With PBE, we obtain for TiSiC2 (P6_3mc) a lowest optical phonon frequency at Γ (imaginary shown as negative) of 81.82 cm-1.
With LDA, we obtain for boron nitride (BN) (Fmm2) (+2.4% uniaxial strain parallel to [100]) an average volume per atom of 9.0 Å^3/atom. When unstrained BN (F-43m) is measured, the volume is 5.91 Å³/atom (diffraction).
Calculations on cubic perovskite cesium tribromogermanate with PBE yield an average volume per atom of 35.5 Å^3/atom.
Calculations on ScIn2AlO6 (P-6m2) with MACE-MPA-0 (machine-learned potential) yield a heat of formation of -2.53 eV atom⁻¹.
With WC, we obtain for PdPt2 (Immm) a DOS near EF (about ±0.2 eV) of 1.827 states/eV per atom and an average electron speed at the Fermi level of 3.279 10⁵ m/s.
With PBEsol, we obtain for Sr2TiN2Br2 (I4/mmm) (at 10 GPa) an average volume per atom of 17.0 Å^3/atom.
Calculations on Mg4CuO5 (I4/mmm) (under biaxial strain of +2% in the (001) plane) with LDA yield an average volume per atom of 9.4 Å^3/atom.
Calculations on indium orthoniobate (InNbO4) (P-4m2) (2 GPa) with PBE (remark: doubtful) yield a me* of 0.68 m_e.